r²SCAN+U+rVV10 gives O7V2W [P2_1/c, monoclinic] a D_calc of 6.08 g/cm^3 and a signed distance to the hull of all other phases (positive above) of 36 meV per atom. In the lab, O7V2W (monoclinic, C2) shows a density of 5.41 g/cm³ (directly measured, not X-ray).

DFT (r2SCAN) predicts that Co9LaSi4 [I4/mcm, tetragonal] has a heat of formation of -0.39 eV/atom.

DFT (r2SCAN) gives K7SbTe13Ti7 [P1, triclinic] a D_calc of 4.63 g/cm^3, a signed distance to the hull of all other phases (positive above) of 46 meV per atom and a cohesive energy (E_coh) of 3.52 eV/atom.

DFT (r2SCAN) predicts that Ru3Sr5 [R-3m, rhombohedral] has a net magnetic moment μ of 0.09 μB per atom.

r²SCANh gives Li4GeS4 [Pnma] a theoretical energy band gap of 3.64 eV. In the lab, Li4GeS4 (Pnma) shows a band gap of 4.13 eV (orthorhombic).

DFT (r2SCAN) gives GeIrPtSbZr2 [Pmm2, orthorhombic] an elastic shear modulus of 70 GPa and a Young's modulus of elasticity of 184 GPa.

DFT (r2SCAN) predicts that monoclinic GaTe has a B0 of 16 GPa. Experiment gives GaTe (C2/m) a bulk modulus of 30 GPa (lattice constants under pressure).

r²SCAN+U gives FeO6Ti2 [P4_2/mnm, tetragonal] a heat of formation of -2.58 eV/atom.